DFT-LDA gives K2PdS2 in #36 a calculated Eg^dir of 1.392 eV. GLLB-SC predicts that ordered In0.5Ga0.5N in #156 (at 3 GPa) has a calculated Eg^dir of 1.118 eV. When In0.5Ga0.5N (alloy, wurtzite, P63mc) is measured, the band gap is 1.75 eV (film, 295 K, optical absorption). DFT (PBEsol) gives GaAl2As3 in P3m1 (+1.6% biaxial strain in the (11-20) plane) a calculated Eg^dir of 0.826 eV. HSE06 hybrid DFT predicts that K2TeBr6 in I4/m (on the lattice of Rb2TeBr6) has a calculated Eg^dir of 3.188 eV. HSE06 hybrid DFT predicts that BaSrAg2P2 in P-3m1 has a calculated Eg^dir of 0.998 eV. LMBJ predicts that TiAuGa in #216 (on the lattice of HfAuGa) has a calculated Eg^dir of 0.833 eV. r2SCANh predicts that cubic magnesium silicide (+2.4% uniaxial strain along [001]) has a calculated Eg^dir of 2.736 eV, a strain energy per atom of 4.527 meV/atom and a uniaxial stress σ (positive in tension) of 2.894 GPa. In experiments on unstrained Mg2Si (Fm-3m), the smallest direct gap is 2.17 eV. ωB97X predicts that barium triselenide in #113 (at 0.5 GPa) has a calculated Eg^dir of 6.729 eV. Measurements on BaSe3 (P-421m) at ambient pressure find a smallest direct gap of 1.7 eV (powder, optical absorption edge). HSE06 hybrid DFT gives Ga2AlAs3 in #157 a calculated Eg^dir of 1.518 eV. TASK predicts that SrAl2C2 in #164 (+1% biaxial strain in the (0001) plane) has a calculated Eg^dir of 2.166 eV. HSE06 hybrid DFT predicts that InPS3Se in P1 has a calculated Eg^dir of 3.313 eV. r2SCAN meta-GGA predicts that MgBeZn2Te4 in #156 has a calculated Eg^dir of 2.221 eV.